compound & symmetry & case & theory & remark & result & observed \\
\hline
zinc-blende HgSe & - & - & HSE06 & - & E_f -0.3 eV per atom & formation enthalpy = -58.6 kJ/mol (sphalerite) \\
α-MnSO4 & - & - & r2SCAN+D4 & - & site-resolved spin magnetic moment of Mn 4.19 μ_B & ordered moment = 4.8 μB (orthorhombic, for Mn, 4.2 K) \\
BaHo2ZnO5 & Pnma & - & revPBE+D3 & - & high-frequency relative permittivity 4.52 & - \\
Ba2ZrS4 & I4/mmm & on the r2SCAN+rVV10 structure & G0W0 from r2SCAN, plus r2SCAN's shift by spin-orbit coupling & - & computed band-gap energy 1.8 eV & - \\
V2CAs & P63/mmc & - & r²SCAN & - & a 3.110 Å; c 11.243 Å & a = 3.111, c = 11.39 Å (293 K, powder XRD) \\
Ag2WO4 & Pnn2 & - & B3LYP & - & E_f -1.4 eV per atom & Ag2WO4 (phase not stated): formation enthalpy = -965.71 kJ/mol \\
NaNO2 & Imm2 & - & revPBE & - & compression modulus 19 GPa & bulk modulus = 21.9 GPa (single crystal, diamond-anvil single-crystal XRD) \\
cubanite (CuFe2S3) & Pnma & - & BLYP & - & compression modulus 56 GPa & bulk modulus = 64 GPa (orthorhombic cubanite, powder, 300 K, XRD volume compression) \\
orthorhombic CaZrO3 & Pnma & - & vdW-DF2 & - & E_f -3.7 eV per atom & formation enthalpy = -1776 kJ/mol (powder, 298.15 K, hydrofluoric acid solution calorimetry) \\
Ca3ZrSi2O9 & P21/c & - & LDA & - & E_f -3.5 eV per atom & - \\
fluorite-type AuIn2 & - & - & vdW-DF3-opt2 & - & shear modulus (isotropic average) 18.1 GPa; isotropic Young's modulus 49.4 GPa; ν (polycrystalline) 0.362; elastic stiffness constant C11 82.0 GPa; elastic stiffness constant C12 48.3 GPa; elastic stiffness constant C13 48.3 GPa & - \\
cubic double perovskite Sr2AlNbO6 & - & - & HSEsol & - & computed band-gap energy 4.6 eV & - \\
Zn2MoO4(TeO3) & P21 & - & LDA & - & computed minimum direct energy gap 3.25 eV & - \\
Cu2MnIn & Fm-3m & - & PBE & - & volume 15 Å³/atom & volume = 15.02 Å³/atom (diffraction) \\
Er3Al5O12 & Ia-3d & - & BEEF-vdW & - & a 12.078 Å & a = 11.962 Å (garnet) \\
BaFe2Se3 & Pnma & - & BLYP & - & E_f -0.9 eV per atom & - \\
GdRu2 & P63/mmc & - & HSEsol & - & volume 17 Å³/atom & - \\
LiF & Fm-3m & - & PBE0 & - & a 4.009 Å & a = 4.017 Å (cubic, 298 K) \\
celestine (SrSO4) & Pnma & - & r2SCAN+D3 & - & E_f -2.5 eV per atom & formation enthalpy = -345.3 kcal/mol (celestite, 298 K) \\
LuPd3 & Pm-3m & - & HSE06 & - & E_f -1.0 eV per atom & - \\
smithsonite (ZnCO3) & - & - & rVV10 & - & volume 10 Å³/atom & volume = 9.39 Å³/atom (diffraction) \\
Zn3In2S6 & P3m1 & - & r2SCAN+D4 & - & E_f -0.8 eV per atom & - \\
Lu5Sn3 & P63/mcm & - & vdW-DF2 & - & a 8.928 Å; c 6.540 Å & - \\
B2 CsCl & - & - & PBE & - & E_f -2.0 eV per atom & formation enthalpy = -443.04 kJ/mol (298 K) \\
zinc-blende ZnS & F-43m & - & PBEsol & - & volume 19 Å³/atom & volume = 19.84 Å³/atom (diffraction) \\
Os2Si3 & Pbcn & - & PET-MAD (a learned potential that was trained on r2SCAN), at its own relaxed structure and not DFT's & - & volume 14 Å³/atom & volume = 13.74 Å³/atom (diffraction) \\
CoBr2 & P-3m1 & - & revPBE+D3 & D3 may have made this false; of the electrons alone, at long wavelengths & refraction index 2.83; optical anisotropy Δn 0.714 & - \\
cubic BaSnO3 & - & - & PBE & - & a 4.175 Å & a = 4.12 Å (perovskite) \\
TaNi3 & P21/m & - & r2SCAN, corrected for spin-orbit coupling & - & E_f -0.3 eV per atom & - \\
cubic NaClO3 & - & - & r2SCANh & - & E_f -0.7 eV per atom & formation enthalpy = -365.8 kJ/mol (cubic) \\
rock-salt LaS & Fm-3m & - & rev-vdW-DF2 & - & E_f -2.3 eV per atom & formation enthalpy = -109 kcal/mol (298 K) \\
monoclinic ZrO2 & P21/c & - & MS2 & - & E_f -3.6 eV per atom & formation enthalpy = -263.1 kcal/mol (monoclinic, 298 K) \\